* NbRh6Pt2 intermetallic (space group C2/m): r2SCAN volume 14 Å³ per atom
* Sc3Zr intermetallic (space group Imm2): r2SCAN volume 24 Å³ per atom
* Fe7P4 (space group P-6m2): r2SCAN volume 12 Å³ per atom
* C16H16CuO4 (space group P-1): r²SCAN+rVV10 volume 9 Å³ per atom
* DyTl3Sb2S6 (space group C2/m): r²SCAN+rVV10 volume 26 Å³ per atom
* rhodium antimonide (Rh2Sb) (space group Pnma): r2SCAN volume 16 Å³ per atom [lab value: volume 15.89 Å³/atom (diffraction)]
* AgN2Br (space group Amm2): r²SCAN+rVV10 volume 24 Å³ per atom
* Sr2NiGe3 (space group Pmm2): r2SCAN volume 24 Å³ per atom
* YMg5Ag6 intermetallic (space group P2/m): r2SCAN volume 19 Å³ per atom
* MgCs2I2Br2 (space group I4/mmm): r²SCAN+rVV10 volume 42 Å³ per atom
* thallium mercury iodide (TlHgI) (space group P4/nmm): r²SCAN+rVV10 volume 35 Å³ per atom
* AlRbSiO4 (space group P63): r2SCAN volume 15 Å³ per atom
* C11H6O4 (space group P-1): r²SCAN+rVV10 volume 9 Å³ per atom [lab value: volume 10.30 Å³/atom (293 K, diffraction)]
* Pu5Pt3 intermetallic (space group P63/mcm): r2SCAN volume 24 Å³ per atom [lab value: volume 23.74 Å³/atom (diffraction)]
* RuPdGa2 intermetallic (space group P4/mmm): r2SCAN volume 14 Å³ per atom
* lutetium(III) nitride (space group Fm-3m): r2SCAN volume 13 Å³ per atom [lab value: volume 13.53 Å³/atom (diffraction)]
* C14H12N2NiO4 (space group P21/c): r²SCAN+rVV10 volume 9 Å³ per atom
* MgGe2VO6 (space group P21/c): r²SCAN+U volume 12 Å³ per atom
* C20H16ClNO (space group P-1): r²SCAN+rVV10 volume 9 Å³ per atom
* calcium manganese oxide (CaMn4O8) (space group P-1): r²SCAN+U volume 13 Å³ per atom
* rubidium yttrium chloride (Rb2YCl5) (space group Pnma): r²SCAN+rVV10 volume 28 Å³ per atom
* Y5Rh2In4 (space group Pbam): r2SCAN volume 24 Å³ per atom
* potassium lanthanum osmium iodide (K2La6OsI12) (space group P21/c): r²SCAN+rVV10 volume 43 Å³ per atom
* CdZnAsCl (space group R3m): r²SCAN+rVV10 volume 25 Å³ per atom